PET-OMat-S (machine-learned potential) gives trigonal TaNbC (P3m1) a mean atomic volume of 14.1 Å³/atom.

PBEsol predicts that YAlO3 (R-3c) has a mean atomic volume of 10.1 Å³/atom. As measured, YAlO3 (P63/mmc) has a volume of 12.34 Å³/atom (diffraction).